[PBEsol] ε-dititanium nitride [P4₂/mnm], compare: elements: volume in PBEsol = 12.03 Å³ per atom, formation energy in PBEsol = -1.461 eV per atom [measured: volume 12.37 Å³/atom (diffraction), formation enthalpy -397.4 kJ/mol (handbook value quoted as experimental)]
[PBEsol] Ba3PdO [Pnma], compare: mixture: volume in PBEsol = 28.60 Å³ per atom, formation energy in PBEsol = -1.247 eV per atom
[PBEsol] Hf₄NS [P6₃/mmc], compare: mixture: volume in PBEsol = 16.92 Å³ per atom, formation energy in PBEsol = -1.193 eV per atom
[PBEsol] SrPr3Ni4 [P21/m], compare: mixture (remark: 4f levels left out): volume in PBEsol = 22.27 Å³ per atom, formation energy in PBEsol = -0.175 eV per atom
[PBEsol] cubic barium metatitanate, compare: structure: volume in PBEsol = 12.51 Å³ per atom, formation energy in PBEsol = -3.218 eV per atom [measured: volume 12.86 Å³/atom (diffraction); BaTiO3 (P4mm): formation enthalpy -1660 kJ/mol (298 K, Barin's thermochemical tables)]
[PBEsol] NiPtGe [Pnma], compare: structure: volume in PBEsol = 13.36 Å³ per atom, formation energy in PBEsol = -0.394 eV per atom
[PBEsol] BaIn2Te4 [Cccm], compare: elements: volume in PBEsol = 36.59 Å³ per atom, formation energy in PBEsol = -0.755 eV per atom
[PBEsol] CsCl-type ruthenium monosilicide [Pm3̄m], compare: structure: volume in PBEsol = 12.32 Å³ per atom, formation energy in PBEsol = -0.716 eV per atom [measured: RuSi (phase not stated): formation enthalpy -84.5 kJ/mol (298 K)]